DFT results

KO₃Cl (Pnma); HSE06@PBE (remark: doubtful: the step to a band edge, which was taken from another method's bands, may not hold here); calculated band-gap energy: 7.43 eV; vs experiment: KO3Cl (P21/m): band gap = 8.0 eV (reflection and photoemission yield spectra)
Nb₂Ta₂Co₄Si₇ (I4/mmm); GGA-PBE; magnetic moment per atom: 0.00 Bohr magnetons per atom
FeNi (R3̄m); GGA-PBE; average volume per atom: 11.3 Å^3/atom; vs experiment: FeNi (P4/mmm): volume = 11.49 Å³/atom (diffraction)
In3NAs2 (Imm2); GGA-PBEsol; crystal density: 6.062 g/cm^3; average nearest-neighbor distance ⟨dNN⟩: 2.329 angstrom; lattice parameter a: 4.028 angstrom; cell parameter along the b axis: 12.23 angstrom; cell length c: 5.653 angstrom; average distance from the N site to its 4 nearest neighbors: 2.223 angstrom
Bi₃V₂LiO₈ (Cm); PBE+U; highest spin moment of any atom: 2.650 μB
SnO, atomically thin sheet; HSE06@PBE; IP: 6.03 eV
cubic AlN (F4̄3m), biaxially strained by +1.6% in the (001) plane; GGA-PBEsol; average volume per atom: 10.6 Å^3/atom; vs experiment: unstrained AlN (P63mc): volume = 10.43 Å³/atom (diffraction)
HfTiCN (R3m), +2.4% [0001] uniaxial strain; GGA-PBE; lattice parameter a: 3.139 angstrom; cell length c: 15.77 angstrom; crystal density: 9.345 g/cm^3; average nearest-neighbor distance ⟨dNN⟩: 2.217 angstrom; shortest bond length from Ti to its first coordination sphere: 2.184 angstrom; distance from titanium to the furthest atom in its first coordination sphere: 2.234 angstrom
NiCo₂Fe (P4/mmm); GGA-PBEsol; lattice parameter a: 3.473 angstrom; cell length c: 3.503 angstrom; crystal density: 9.134 g/cm^3; average nearest-neighbor distance ⟨dNN⟩: 2.456 angstrom; shortest bond length from Co to its first coordination sphere: 2.456 angstrom; distance from cobalt to the furthest atom in its first coordination sphere: 2.466 angstrom
vacancy-ordered double perovskite WCs₂Cl₆; GGA-PBE; average volume per atom: 32.6 Å^3/atom; vs experiment: volume = 29.87 Å³/atom (293 K, diffraction)
PdCo₂Fe (P6̄m2); LDA; DOS within ~0.2 eV of EF: 1.244 states/eV per atom; mean Fermi speed: 2.252 10⁵ m/s; near-EF spin polarization: -64.39 %; highest spin moment of any atom: 2.396 μB
AuBi3 (P4/mmm); r²SCAN; average volume per atom: 31.0 Å^3/atom
BiBaLi (P6̄2m); SevenNet-0 (machine-learned potential); wavenumber of the lowest-lying optical phonon at the Brillouin zone centre (negative if imaginary): 27.63 cm-1
ordered Cd₀.₅Zn₀.₅Ga₂O₄ (F4̄3m), +2% [001] uniaxial strain; GGA-PBEsol; average volume per atom: 11.0 Å^3/atom
ordered Si₀.₅Ge₀.₂₅Sn₀.₂₅ (Pmm2); GFN1-xTB (tight binding); average volume per atom: 24.7 Å^3/atom
ZnGeN₂ (P3m1); rSCAN; calculated band-gap energy: 0.00 eV; vs experiment: ZnGeN2 (Pna21): band gap = 3.3 eV (approximate value)